DFT results

1. hafnium zirconium titanium oxide (HfZr₂Ti₂O₁₀) in R3̄m, rhombohedral: MACE-MPA-0 (machine-learned potential) volume 10.5 Å³/atom
2. PbSi5N8 in I-4, on the lattice of GeSi5N8: DFT-PBE mean distance to the nearest neighbour 1.728 Å, mean distance from the Pb site to its 4 nearest neighbours 2.016 Å
3. hexagonal LaCl₃ in P6₃/m, hexagonal: DFT-PBEsol theoretical smallest direct gap 4.408 eV; vs experiment: band gap 7.0 eV
4. barium lead hafnium oxide (BaPbHf₂O₆) in P4/mmm, tetragonal, +5.4% shear strain between [100] and [001]: DFT (r2SCAN) (remark: doubtful) mean electron effective mass 0.84 m_e
5. yttrium scandium nitride (YSc₂N₃) in P3̄m1, trigonal: revPBE (remark: without LO-TO splitting) highest zone-center phonon frequency 596 cm-1
6. lead chloride (PbCl₂), sheet: DFT-PBEsol electron affinity 4.27 eV
7. Si, sheet: DFT-PBE work function 4.59 eV
8. LiAsSe₂ in C2/m, monoclinic: DFT-PBE mean electron effective mass 1.00 m_e
9. strontium zirconium tin oxide (Sr₂ZrSnO₆) in I4/m, tetragonal: DFT-PBE lattice constant a 5.784 Å, lattice constant c 8.330 Å, density 5.734 g/cm³, mean distance to the nearest neighbour 2.192 Å
10. aluminum nitride (AlN), +0.5% biaxial strain in the (10-10) plane: revPBE+D3(BJ) hole mass (harmonic mean over directions) 0.679 m_e, energy relative to the unstrained cell 0.688 meV/atom, mean in-plane stress, positive in tension 2.017 GPa
11. Ag-Co-Sn compound Ag₃Co₃Sn₂ in R3m, rhombohedral: DFT-PBE volume 15.9 Å³/atom
12. magnesium scandium sulfide (MgSc₂S₄) in Fd3̄m, cubic: DFT-PBEsol lowest optical phonon at the zone centre (negative if imaginary) 86.90 cm⁻¹, mean electronic relative permittivity 6.611, long-wavelength refractive index (mean over directions) 2.571, birefringence (extraordinary less ordinary index) 0.000
13. sodium lanthanum zirconium oxide (NaLaZr₂O₆) in P4/mmm, tetragonal: DFT-PBEsol (remark: doubtful) mean electron effective mass 0.59 m_e
14. LuBi₂O₄Cl in P4/mmm, tetragonal: PBE+U hole mass (harmonic mean over directions) 0.881 m_e
15. ordered PbSe₀.₅Te₀.₅ in P4/mmm, tetragonal, +1.5% uniaxial strain along [110], other dimensions held: DFT-PBE (remark: doubtful: the gap is so narrow that the bands may be inverted) mean electron effective mass 0.14 m_e
16. Si₂CGe in R3m, rhombohedral, +1.5% biaxial strain in the (0001) plane: DFT-PBE volume 16.6 Å³/atom